{"formula": "Sn2Nb2O7", "sg": "C2/m", "experimental value": "Sn2Nb2O7 (pyrochlore, cubic, Fd-3m): band gap 2.22 eV (powder, UV-vis diffuse reflectance)", "xc": "HSE", "calculated direct band gap [eV]": 2.75, "calculated SOC-corrected band gap [eV]": 2.52, "calculated minimum direct band gap with spin-orbit coupling [eV]": 2.73}
{"formula": "TaRh6In5", "sg": "Cmmm", "xc": "r²SCAN", "bulk modulus [GPa]": 178}